Computed values

ScInSe$_{2}$ in R3m by HSE06 -> calculated band gap 0.51 eV
PtNi$_{3}$O$_{6}$ in R3, (0001)-plane biaxial strain: +1% by MVS -> calculated band gap 0.46 eV
B$_{3}$GaN$_{4}$ in P3m1 by HSE06 -> calculated band gap 4.45 eV
orthorhombic lead monoxide by HSE06 -> calculated band gap 2.95 eV [observed: band gap 2.7 eV (at an unstated temperature)]
Al$_{4}$PAs$_{2}$Sb in R3m, pressurized to 3 GPa by LDA -> calculated band gap 0.28 eV
beta-tungsten monoboride, ε_[010] = -2.4%, uniaxial by HISS -> calculated band gap 0.00 eV [observed: unstrained WB (β, orthorhombic Bf CrB-type, Cmcm): band gap 0 eV (metallic, no gap)]
Ti$_{3}$P in Pm-3n by PBEsol -> calculated band gap 0.00 eV
Al$_{6}$GaSb$_{3}$As$_{4}$ in R3m by HSE06 -> calculated band gap 0.68 eV
Bi$_{4}$Se$_{2}$S in R-3m, pressurized to 3 GPa by HISS -> calculated band gap 0.00 eV
BaCa$_{2}$PAs in P4mm by HSE06 -> calculated band gap 2.34 eV
Ti$_{4}$CuZn in P4/mmm by HSE03 -> calculated band gap 0.00 eV
ordered InSe$_{0.75}$S$_{0.25}$ in R3m, ε_[11-20] = -1%, uniaxial by rVV10 -> calculated band gap 0.15 eV
Fr$_{2}$CuAgTiS$_{4}$ in C222, ε_[010] = -2%, uniaxial by PBEsol -> calculated band gap 1.58 eV
La$_{4}$As in Pm-3m by LDA -> calculated band gap 0.00 eV
gamma-TaNO, (001)-plane biaxial strain: -2.4% by AM05 -> calculated band gap 2.12 eV [observed: unstrained TaNO (C2/m): optical gap 2.15 eV (roughly, at an unstated temperature)]
Hg3In3AsP2Se3 in Cm by r2SCAN+rVV10 (remark: doubtful: the gap is so narrow that the bands may be crossed or inverted) -> calculated band gap 0.10 eV
bismuth oxysulphide in P-3m1 by LAK -> calculated band gap 2.18 eV
ordered Mg$_{0.2}$Hg$_{0.8}$O in I-4 by r2SCAN+rVV10 -> calculated band gap 0.00 eV
ScSb$_{2}$ in I4/mcm by r²SCAN -> calculated band gap 0.00 eV
Au$_{7}$Cu in Fm-3m by HSE06 -> calculated band gap 0.00 eV
hafnium lead carbide MAX phase, (0001)-plane biaxial strain: +0.75% by HSE06 -> calculated band gap 0.00 eV
BeZn4SeTe4 in Imm2 by HSE06 -> calculated band gap 2.36 eV
Mg$_{2}$Au$_{3}$Sb in P-3m1, with the lattice vectors of Mg$_{2}$Ir$_{3}$Sb by LDA -> calculated band gap 0.00 eV
CuHg$_{2}$GaTe$_{2}$S$_{2}$ in P1 by r²SCAN -> calculated band gap 0.16 eV